DFT results

According to DFT (r2SCAN), rock-salt TiN (+1% uniaxial strain along [111]) has an average volume per atom of 9.5 Å3/atom. Experiment gives unstrained TiN (Fm-3m) a volume of 9.49 Å³/atom (diffraction).
At the PET-OMAD-S (machine-learned potential) level, A15 Nb3Ga (Pm-3n) shows an average volume per atom of 16.8 Å3/atom. In experiments on Nb3Ga (Pm-3n), the volume is 17.21 Å³/atom (diffraction).